Calculated properties

r2SCAN+U predicts that PbNiF6 in R-3 has a bulk elastic modulus of 32 GPa.
r2SCAN gives AgZn2AlSe4 in I-42m a bulk elastic modulus of 63 GPa.
r2SCAN+U+rVV10 gives MnIn2I8 in C2/c a bulk elastic modulus of 12 GPa.
r2SCAN+U predicts that MnGaF5 in C2/c has a bulk elastic modulus of 87 GPa.
r2SCAN predicts that La2MnH6 in Fm-3m has a bulk elastic modulus of 79 GPa.
r2SCAN gives CuHg2AlS4 in I-42m a bulk elastic modulus of 70 GPa.
r2SCAN predicts that Li3FeSi2O7 in P63 has a bulk elastic modulus of 92 GPa.
Experiment gives BaCa(CO3)2 (P21/m) a bulk modulus of 57 GPa (barytocalcite, monoclinic, single crystal, 300 K, high-pressure single-crystal and powder XRD). r2SCAN gives BaCa(CO3)2 in P21/m a bulk elastic modulus of 63 GPa.
As measured, Fe0.8Ni0.2 (alloy, ε (hcp), P63/mmc) has a bulk modulus of 171.8 GPa (high-pressure phase, extrapolated to zero pressure, diamond-anvil XRD). r2SCAN predicts that Fe4Ni in I4/m has a bulk elastic modulus of 185 GPa.
r2SCAN+U+rVV10 predicts that perovskite CaMoO3 has a bulk elastic modulus of 182 GPa.
r2SCAN gives Sr4Ni3C5 in C2/m a bulk elastic modulus of 74 GPa.
r2SCAN predicts that Mg7In5 in C2/m has a bulk elastic modulus of 44 GPa.
r2SCAN+U predicts that Mg2VO3 in P-3m1 has a bulk elastic modulus of 172 GPa.
r2SCAN predicts that Cr3Si-type Nb3Rh has a bulk elastic modulus of 214 GPa.
r2SCAN+rVV10 gives SrCd2As2 in P-3m1 a bulk elastic modulus of 55 GPa.
r2SCAN gives tristrontium aluminate (Sr3Al2O6) in C2/c a bulk elastic modulus of 59 GPa.